DFT results

Within DFT (PBEsol), rhombohedral Zr2CN in No. 166 is found to have a length of lattice vector a of 3.262 Å and a c-axis length of 15.98 Å.
Within SCAN, monoclinic Ru-Ni-Pt-Al compound RuNiPtAl3 in No. 12 (remark: doubtful: it includes the strain energy of another functional's geometry) is found to have a formation energy of -1.01 eV atom⁻¹.
Within PET-OMat-S (machine-learned potential), tetragonal titanium niobium nitride Ti2NbN3 in No. 139 is found to have a bulk modulus of 273 GPa.
Within DFT (LDA), the (11-20) face of trigonal MgZnSSe in No. 156 (8.1 Å thick film) is found to have an electron affinity (EA) of 3.67 eV.
Within DFT (PBEsol), Ge2BiSb3Te8 in Cm is found to have a formation energy of -0.03 eV atom⁻¹.
Measurements on SnCu (P63/mmc) find a volume of 19.33 Å³/atom (diffraction). NiAs-type SnCu was studied in DFT (r2SCAN), where its V/N equals 18.6 Å^3/atom.
Within BLYP, the (11-20) surface of LiNiOS in P3m1 (4.5 Å film) is found to have a mean density of states in a window of roughly ±0.2 eV centred on EF of 0.732 states/eV per atom.
Within PET-MAD-S 1.6 (machine-learned potential), Ta3Nb3CN2 in P3 is found to have a S-wave velocity of the polycrystalline material of 2.949 km s⁻¹ and a Debye characteristic temperature from elastic data of 411.5 K.
Within DFT (PBEsol), the (111) face of fcc tin (5.6 Å thick film) is found to have a mean density of states in a window of roughly ±0.2 eV centred on EF of 0.396 states/eV per atom.
A neutral sulfur-site vacancy (site 2 of 4) in orthorhombic tantalum niobium tungsten sulfide TaNbW2S8 in No. 44 (24-atom simulation cell, with respect to the elemental phases) was studied in PBE+D3(BJ), where its formation energy E_f equals 2.98 eV.
Within AM05, the (11-20) surface of Cd2SSe in R3m (6.3 Å film) is found to have an IP of 5.74 eV.
Within DFT (PBEsol), rhombohedral cadmium zinc sulfide CdZn4S5 in No. 160 is found to have an elastic constant C13 of 46.73 GPa, an elastic constant C33 of 137.4 GPa and an elastic constant C44 of 25.12 GPa.
The (11-20) face of α-germanium telluride (8.3 Å thick film) was studied in HSE06@PBE, where its IP equals 4.75 eV.
Within DFT (PBE), orthorhombic Hf5ZrC2N4 in No. 65 is found to have a formation energy of -1.55 eV atom⁻¹.
Within DFT (PBEsol), a lead dopant on a bismuth site (6-fold site) in rhombohedral lanthanum bismuth iron oxide LaBi2FeO6 in No. 146 (on 1 of 8 sublattice sites) is found to have a length of lattice vector a of 5.939 Å, a c-axis length of 14.35 Å, a mean distance between the dopant and its 6 nearest neighbours of 2.555 Å and a ΔV/V (per-atom volumes) of -0.513 %.
A neutral titanium-site vacancy in rhombohedral TiTaCN in No. 160 (28-atom simulation cell, with respect to the elemental phases) was studied in PET-OMat-S (machine-learned potential), where its formation energy E_f equals 3.93 eV.